With r²SCAN, we obtain for an orthorhombic WPt2(021) slab (Cmcm) a surface energy γ of 2.50 J/m².

With r2SCAN+rVV10, we obtain for HgSb2F12 (R-3) a shear modulus μ of 9 GPa and a modulus of elasticity of 24 GPa.

With r²SCAN, we obtain for orthorhombic Mn2Ir3Ga2 (Immm) a ΔH_f of -0.43 eV/atom.

With r2SCAN+rVV10, we obtain for monoclinic BiZn2O3(OH)3 (P21/m) a shear modulus μ of 31 GPa and a modulus of elasticity of 83 GPa.

Calculations on trigonal Nb7S12F (P31m) with r2SCAN+rVV10 yield a ΔH_f of -1.39 eV/atom.

With r²SCAN, we obtain for a neutral copper vacancy in cubic Ni3CuAl4 (Im-3m) a total magnetic moment change ΔM upon vacancy formation of 0.00 Bohr magnetons.

Calculations on tetragonal Ta3Rh2PtAl2Sb (I-4m2) with r2SCANh yield a magnetic moment per atom of 0.00 Bohr magnetons per atom.

With G0W0 with spin-orbit coupling, we obtain for InAlSbAs (R3m) a calculated energy gap of 0.69 eV.

With HSE06, we obtain for triclinic TiV4MoO9 (P-1) a maximum on-site magnetic moment of 1.96 Bohr magnetons and a μ_0M_s of 0.00 T.

Calculations on roquesite (copper indium disulfide) with r2SCAN+rVV10 yield a ΔH_f of -0.63 eV/atom. Measurements on CuInS2 (I-42d) find a formation enthalpy of -221.7 kJ/mol.

With DD-r2SCANH, we obtain for monoclinic sodium aluminum dioxide (Cm) a calculated energy gap of 7.01 eV.

Calculations on monoclinic K2Gd4MgHf2O12 (C2/c) with r²SCAN yield a B_0 of 105 GPa.

Calculations on monoclinic Ca4Ag4Bi4Ge4(OH)3Se14Cl (P21/m) with HSE06 yield a calculated smallest direct band-gap energy E_g,dir of 1.30 eV.

Calculations on orthorhombic La3Sc2AsS6 (Cmc21) with r2SCAN+rVV10 yield a ΔH_f of -2.22 eV/atom.

With r²SCAN, we obtain for cubic LiBaBO3 (P213) an area-weighted mean surface energy from the Wulff construction of 0.54 J/m², an area fraction of the dominant facet family in the Wulff shape of 64 %, a flatness of the equilibrium crystal habit of 1, an elongation of the Wulff polyhedron of 1, a particle sphericity from the Wulff construction of 0.90 and an E_f of a 5 nm nanoparticle of -2.708 eV/atom.

Calculations on a neutral barium vacancy in orthorhombic BaIrGe3 (Cmmm) (Ba-rich) with r²SCAN yield a defect formation energy of 3.39 eV.